trigonal Ca$_2$GeSe$_3$ in P$\bar{3}$m1, no. 164 | DFT-HSE06 | computed least direct gap 2.16 eV | computed band gap with spin-orbit coupling 2.12 eV
ZnAlReN4 in I-4 | DFT-HSE06 | computed least direct gap 2.54 eV | density 5.97 g/cm³ | energy above competing phases 217 meV/atom
tetragonal LaSbS$_4$ in I4$_1$/a, no. 88 | DFT-HSE06 | computed least direct gap 1.69 eV | density 4.28 g/cm³ | energy above competing phases 136 meV/atom
chalcopyrite GaInP$_2$ in I$\bar{4}$2d, no. 122 | DFT-HSE06 | computed least direct gap 1.96 eV | computed band gap with spin-orbit coupling 1.93 eV | density 4.48 g/cm³ | energy above competing phases 12 meV/atom [lab value: Ga0.5In0.5P (alloy, F-43m): band gap 1.9 eV (298 K, direct, random alloy (disordered Ga/In)); GaInP2 (phase not stated): band gap 1.8 eV]
rhombohedral Pt$_3$Ca$_2$O$_8$ in R$\bar{3}$m, no. 166 | DFT-HSE06 | computed least direct gap 3.15 eV | computed band gap with spin-orbit coupling 3.03 eV | density 7.74 g/cm³ | energy above competing phases -52 meV/atom
orthorhombic AgSi$_2$P$_3$ in Imm2, no. 44 | DFT-HSE06 | computed least direct gap 0.33 eV
orthorhombic Al$_2$HgBiLiTe$_3$ in Pmm2, no. 25 | r2SCANh | computed least direct gap 0.32 eV | density 5.58 g/cm³ | energy above competing phases 79 meV/atom
monoclinic WMgO$_4$ in C2/m, no. 12 | r2SCAN+U | computed least direct gap 3.74 eV | computed band gap with spin-orbit coupling 3.25 eV [lab value: WMgO4 (P2/c): band gap 4.95 eV (77 K, excitation threshold of thermally stimulated luminescence); WMgO4 (wolframite, P2/c): band gap 4.06 eV (direct, optical absorption)]
Hg2W3MoSe6S2 in P-3m1 | DFT-HSE06 | computed least direct gap 0.69 eV
hexagonal WVTa$_2$Se$_6$ in P6$_3$22, no. 182 | DFT-HSE06 | computed least direct gap 1.13 eV
rhombohedral Pt$_4$SrAs$_6$ in R$\bar{3}$, no. 148 | DFT-HSE06 | computed least direct gap 1.24 eV | density 10.14 g/cm³ | energy above competing phases 13 meV/atom
orthorhombic ZrPb$_2$O$_6$ in Pnnm, no. 58 | DFT-HSE06 | computed least direct gap 1.74 eV | density 8.24 g/cm³ | energy above competing phases 26 meV/atom
tetragonal Y$_2$Gd$_2$O$_4$TeCl$_2$ in I4/mmm, no. 139 | DFT-HSE06 | computed least direct gap 2.42 eV
orthorhombic CsGeCl$_3$ in Cmc2$_1$, no. 36 | DFT-HSE06 | computed least direct gap 2.36 eV
hexagonal LiBC in P6$_3$/mmc, no. 194 | DFT-HSE06 | computed least direct gap 1.95 eV | density 2.19 g/cm³ | energy above competing phases -96 meV/atom
monoclinic HgS in C2/c, no. 15 | DFT-HSE06 | computed least direct gap 2.47 eV [lab value: HgS (P3121): band gap 2.1 eV (red form)]